First-principles data

ordered AlAs0.5Sb0.5 (space group P3m1, No. 156) | LDA (VWN) (remark: doubtful: the gap is so narrow that the bands may be inverted) | hole mass (harmonic mean over directions): 0.199 m_e
cubic TiH2 | PBEsol | volume: 7.0 Å³/atom [measured: volume 7.42 Å³/atom (diffraction)]
Zn5Ga (space group P-6m2, No. 187), [1-100] axis strained uniaxially by -3% | PET-MAD-S 1.6 (machine-learned potential) | volume: 15.1 Å³/atom
Cs2PdAs2 (space group Cmcm, No. 63) | PET-OMat-S (machine-learned potential) | formation energy: -0.50 eV/atom